{"compound": "tetragonal LaGa2Al2", "space_group": "I4/mmm", "method": "r2SCAN meta-GGA", "λ_e-ph": 0.50, "percentage of the electron-phonon coupling constant λ from the three lowest branches [%]": 32, "SC transition temperature (Tc) [K]": 1.1, "superconducting critical temperature T_c (anisotropic calculation) [K]": 1.1, "McMillan T_c [K]": 1.3, "T_c^AD [K]": 1.3}
{"compound": "cubic LaPt4In", "space_group": "F-43m", "method": "PBEsol + SOC", "λ_e-ph": 0.73, "percentage of the electron-phonon coupling constant λ from the three lowest branches [%]": 50, "SC transition temperature (Tc) [K]": 1.8, "superconducting critical temperature T_c (anisotropic calculation) [K]": 1.9, "McMillan T_c [K]": 2.1, "T_c^AD [K]": 2.2}
{"compound": "trigonal Ti6ON2", "space_group": "P-31m", "method": "r2SCAN meta-GGA", "λ_e-ph": 0.43, "percentage of the electron-phonon coupling constant λ from the three lowest branches [%]": 21, "SC transition temperature (Tc) [K]": 0.89, "superconducting critical temperature T_c (anisotropic calculation) [K]": 0.76, "McMillan T_c [K]": 1.0, "T_c^AD [K]": 1.1}
{"compound": "PrRhGe3", "space_group": "I4mm", "method": "r2SCAN meta-GGA", "λ_e-ph": 0.43, "percentage of the electron-phonon coupling constant λ from the three lowest branches [%]": 27, "critical temperature for superconductivity with the 4f electrons treated as nonmagnetic [K]": 0.41, "SC transition temperature including gap anisotropy in the absence of 4f moments [K]": 0.48, "McMillan superconducting critical temperature in the absence of 4f moments [K]": 0.48, "superconducting transition temperature from the Allen–Dynes equation without 4f moments [K]": 0.49}
{"compound": "Ni8N", "space_group": "Fm-3m", "method": "GGA-PBEsol", "electron-phonon coupling strength in the minority spin channel": 0.21, "transport EPC parameter in the minority spin channel": 0.22}
{"compound": "rhombohedral Mn3CrSe8", "space_group": "R-3m", "method": "GGA-PBEsol", "electron-phonon coupling strength in the minority spin channel": 0.30, "transport EPC parameter in the minority spin channel": 0.37}
{"compound": "orthorhombic W2NiB2", "space_group": "Immm", "method": "r2SCAN meta-GGA", "λ_e-ph": 0.27, "percentage of the electron-phonon coupling constant λ from the three lowest branches [%]": 33, "SC transition temperature (Tc) [K]": 0.00, "superconducting critical temperature T_c (anisotropic calculation) [K]": 0.00, "γ (with electron-phonon mass enhancement) [mJ/(K² mol of formula units)]": 4.6, "Fermi-level density of states g(E_F) summed over spin [per eV per atom]": 0.31}
{"compound": "tetragonal BaCuAl6", "space_group": "P4/mmm", "method": "r2SCAN meta-GGA", "λ_e-ph": 0.34, "percentage of the electron-phonon coupling constant λ from the three lowest branches [%]": 19, "SC transition temperature (Tc) [K]": 0.00, "superconducting critical temperature T_c (anisotropic calculation) [K]": 0.11, "γ (with electron-phonon mass enhancement) [mJ/(K² mol of formula units)]": 7.9, "Fermi-level density of states g(E_F) summed over spin [per eV per atom]": 0.31}
{"compound": "orthorhombic CaAu2", "space_group": "Imma", "method": "PBEsol + SOC", "λ_e-ph": 0.27, "percentage of the electron-phonon coupling constant λ from the three lowest branches [%]": 40, "SC transition temperature (Tc) [K]": 0.00, "superconducting critical temperature T_c (anisotropic calculation) [K]": 0.00, "γ (with electron-phonon mass enhancement) [mJ/(K² mol of formula units)]": 3.0, "Fermi-level density of states g(E_F) summed over spin [per eV per atom]": 0.33}
{"compound": "tetragonal Sc2O", "space_group": "I4_1/amd", "method": "r2SCAN meta-GGA", "λ_e-ph": 0.27, "percentage of the electron-phonon coupling constant λ from the three lowest branches [%]": 24, "SC transition temperature (Tc) [K]": 0.00, "superconducting critical temperature T_c (anisotropic calculation) [K]": 0.00, "γ (with electron-phonon mass enhancement) [mJ/(K² mol of formula units)]": 3.3, "Fermi-level density of states g(E_F) summed over spin [per eV per atom]": 0.37}
{"compound": "orthorhombic Y2ScRuGa3Ge2", "space_group": "Amm2", "method": "r2SCAN meta-GGA", "λ_e-ph": 0.23, "percentage of the electron-phonon coupling constant λ from the three lowest branches [%]": 17, "SC transition temperature (Tc) [K]": 0.00, "superconducting critical temperature T_c (anisotropic calculation) [K]": 0.00, "γ (with electron-phonon mass enhancement) [mJ/(K² mol of formula units)]": 6.4, "Fermi-level density of states g(E_F) summed over spin [per eV per atom]": 0.25}
{"compound": "rhombohedral Zr3O", "space_group": "R32", "method": "r2SCAN meta-GGA", "λ_e-ph": 0.24, "percentage of the electron-phonon coupling constant λ from the three lowest branches [%]": 17, "SC transition temperature (Tc) [K]": 0.00, "superconducting critical temperature T_c (anisotropic calculation) [K]": 0.00, "γ (with electron-phonon mass enhancement) [mJ/(K² mol of formula units)]": 3.9, "Fermi-level density of states g(E_F) summed over spin [per eV per atom]": 0.34}
{"compound": "hexagonal Au2InGa2", "space_group": "P6_3/mmc", "method": "PBEsol + SOC", "λ_e-ph": 0.46, "percentage of the electron-phonon coupling constant λ from the three lowest branches [%]": 27, "SC transition temperature (Tc) [K]": 0.40, "superconducting critical temperature T_c (anisotropic calculation) [K]": 0.41, "McMillan T_c [K]": 0.49, "T_c^AD [K]": 0.50}
{"compound": "beta-WB", "space_group": "Cmcm", "expt.": "superconducting temperature = 2.8 K (by magnetic measurements)", "method": "r2SCAN meta-GGA", "λ_e-ph": 0.67, "percentage of the electron-phonon coupling constant λ from the three lowest branches [%]": 42, "SC transition temperature (Tc) [K]": 5.7, "superconducting critical temperature T_c (anisotropic calculation) [K]": 6.0, "McMillan T_c [K]": 6.4, "T_c^AD [K]": 6.6}
{"compound": "tetragonal ThCu2Si2", "space_group": "I4/mmm", "method": "r2SCAN meta-GGA", "λ_e-ph": 0.30, "percentage of the electron-phonon coupling constant λ from the three lowest branches [%]": 35, "SC transition temperature (Tc) [K]": 0.00, "superconducting critical temperature T_c (anisotropic calculation) [K]": 0.00, "γ (with electron-phonon mass enhancement) [mJ/(K² mol of formula units)]": 4.1, "Fermi-level density of states g(E_F) summed over spin [per eV per atom]": 0.27}
{"compound": "hexagonal Sc2InN", "space_group": "P6_3/mmc", "method": "r2SCAN meta-GGA", "λ_e-ph": 0.34, "percentage of the electron-phonon coupling constant λ from the three lowest branches [%]": 22, "SC transition temperature (Tc) [K]": 0.00, "superconducting critical temperature T_c (anisotropic calculation) [K]": 0.22, "γ (with electron-phonon mass enhancement) [mJ/(K² mol of formula units)]": 6.9, "Fermi-level density of states g(E_F) summed over spin [per eV per atom]": 0.55}
{"compound": "orthorhombic Nb3B4", "space_group": "Immm", "method": "r2SCAN meta-GGA", "λ_e-ph": 0.35, "percentage of the electron-phonon coupling constant λ from the three lowest branches [%]": 25, "SC transition temperature (Tc) [K]": 0.21, "superconducting critical temperature T_c (anisotropic calculation) [K]": 0.26, "McMillan T_c [K]": 0.24, "T_c^AD [K]": 0.24}
{"compound": "cubic MgCu4Sn", "space_group": "F-43m", "method": "PBEsol + SOC", "λ_e-ph": 0.14, "percentage of the electron-phonon coupling constant λ from the three lowest branches [%]": 34, "SC transition temperature (Tc) [K]": 0.00, "superconducting critical temperature T_c (anisotropic calculation) [K]": 0.00, "γ (with electron-phonon mass enhancement) [mJ/(K² mol of formula units)]": 2.5, "Fermi-level density of states g(E_F) summed over spin [per eV per atom]": 0.15}
{"compound": "Mo3B2", "space_group": "P4/mbm", "method": "r2SCAN meta-GGA", "λ_e-ph": 0.67, "percentage of the electron-phonon coupling constant λ from the three lowest branches [%]": 17, "SC transition temperature (Tc) [K]": 6.5, "superconducting critical temperature T_c (anisotropic calculation) [K]": 6.7, "McMillan T_c [K]": 7.1, "T_c^AD [K]": 7.3}
{"compound": "orthorhombic NiCu3", "space_group": "Cmmm", "method": "r2SCAN meta-GGA", "λ_e-ph": 0.09, "percentage of the electron-phonon coupling constant λ from the three lowest branches [%]": 32, "SC transition temperature (Tc) [K]": 0.00, "superconducting critical temperature T_c (anisotropic calculation) [K]": 0.00, "γ (with electron-phonon mass enhancement) [mJ/(K² mol of formula units)]": 4.7, "Fermi-level density of states g(E_F) summed over spin [per eV per atom]": 0.46}
{"compound": "cubic Co2VAl", "space_group": "Fm-3m", "method": "GGA-PBEsol", "electron-phonon coupling strength in the minority spin channel": 0.003, "transport EPC parameter in the minority spin channel": 0.004}
{"compound": "L12 ScIr3", "space_group": "Pm-3m", "method": "r2SCAN meta-GGA", "λ_e-ph": 0.87, "percentage of the electron-phonon coupling constant λ from the three lowest branches [%]": 37, "SC transition temperature (Tc) [K]": 7.5, "superconducting critical temperature T_c (anisotropic calculation) [K]": 7.2, "McMillan T_c [K]": 7.7, "T_c^AD [K]": 8.0}
{"compound": "hexagonal close-packed osmium", "expt.": "electron–phonon coupling constant = 0.4, superconducting temperature = 0.65 K (hexagonal)", "method": "PBEsol + SOC", "λ_e-ph": 0.40, "percentage of the electron-phonon coupling constant λ from the three lowest branches [%]": 55, "SC transition temperature (Tc) [K]": 0.42, "superconducting critical temperature T_c (anisotropic calculation) [K]": 0.45, "McMillan T_c [K]": 0.47, "T_c^AD [K]": 0.47}
{"compound": "orthorhombic BaGe6", "space_group": "Cmcm", "method": "r2SCAN meta-GGA", "λ_e-ph": 0.66, "percentage of the electron-phonon coupling constant λ from the three lowest branches [%]": 18, "SC transition temperature (Tc) [K]": 2.6, "superconducting critical temperature T_c (anisotropic calculation) [K]": 2.8, "McMillan T_c [K]": 2.9, "T_c^AD [K]": 3.0}
{"compound": "hexagonal DyPt4In4", "space_group": "P6_3/mmc", "method": "r2SCAN meta-GGA", "λ_e-ph": 0.32, "percentage of the electron-phonon coupling constant λ from the three lowest branches [%]": 10, "critical temperature for superconductivity with the 4f electrons treated as nonmagnetic [K]": 0.00, "SC transition temperature including gap anisotropy in the absence of 4f moments [K]": 0.00, "γ (with electron-phonon mass enhancement) [mJ/(K² mol of formula units)]": 10, "Fermi-level density of states g(E_F) summed over spin [per eV per atom]": 0.37}
{"compound": "tetragonal Pt5TlSi", "space_group": "P4/mmm", "method": "PBEsol + SOC", "λ_e-ph": 0.37, "percentage of the electron-phonon coupling constant λ from the three lowest branches [%]": 31, "SC transition temperature (Tc) [K]": 0.11, "superconducting critical temperature T_c (anisotropic calculation) [K]": 0.16, "McMillan T_c [K]": 0.12, "T_c^AD [K]": 0.12}
{"compound": "tetragonal TbCoSi3", "space_group": "I4mm", "method": "r2SCAN meta-GGA", "λ_e-ph": 0.34, "percentage of the electron-phonon coupling constant λ from the three lowest branches [%]": 18, "critical temperature for superconductivity with the 4f electrons treated as nonmagnetic [K]": 0.11, "SC transition temperature including gap anisotropy in the absence of 4f moments [K]": 0.14, "McMillan superconducting critical temperature in the absence of 4f moments [K]": 0.13, "superconducting transition temperature from the Allen–Dynes equation without 4f moments [K]": 0.13}
{"compound": "β-brass (CuZn)", "method": "r2SCAN meta-GGA", "λ_e-ph": 0.30, "percentage of the electron-phonon coupling constant λ from the three lowest branches [%]": 72, "SC transition temperature (Tc) [K]": 0.00, "superconducting critical temperature T_c (anisotropic calculation) [K]": 0.00, "γ (with electron-phonon mass enhancement) [mJ/(K² mol of formula units)]": 1.4, "Fermi-level density of states g(E_F) summed over spin [per eV per atom]": 0.23}
{"compound": "MAX-phase V2GeC", "method": "r2SCAN meta-GGA", "λ_e-ph": 0.49, "percentage of the electron-phonon coupling constant λ from the three lowest branches [%]": 16, "SC transition temperature (Tc) [K]": 2.0, "superconducting critical temperature T_c (anisotropic calculation) [K]": 3.1, "McMillan T_c [K]": 2.4, "T_c^AD [K]": 2.4}
{"compound": "tetragonal TiFePt2", "space_group": "I4/mmm", "method": "GGA-PBEsol", "electron-phonon coupling strength in the minority spin channel": 0.36, "transport EPC parameter in the minority spin channel": 0.38}
{"compound": "cubic SrIrP", "space_group": "P2_13", "method": "PBEsol + SOC", "λ_e-ph": 0.26, "percentage of the electron-phonon coupling constant λ from the three lowest branches [%]": 16, "SC transition temperature (Tc) [K]": 0.00, "superconducting critical temperature T_c (anisotropic calculation) [K]": 0.00, "γ (with electron-phonon mass enhancement) [mJ/(K² mol of formula units)]": 2.0, "Fermi-level density of states g(E_F) summed over spin [per eV per atom]": 0.23}
{"compound": "cubic Tm3Ni6Ga2", "space_group": "Im-3m", "method": "r2SCAN meta-GGA", "λ_e-ph": 0.37, "percentage of the electron-phonon coupling constant λ from the three lowest branches [%]": 4, "critical temperature for superconductivity with the 4f electrons treated as nonmagnetic [K]": 0.15, "SC transition temperature including gap anisotropy in the absence of 4f moments [K]": 0.24, "McMillan superconducting critical temperature in the absence of 4f moments [K]": 0.17, "superconducting transition temperature from the Allen–Dynes equation without 4f moments [K]": 0.17}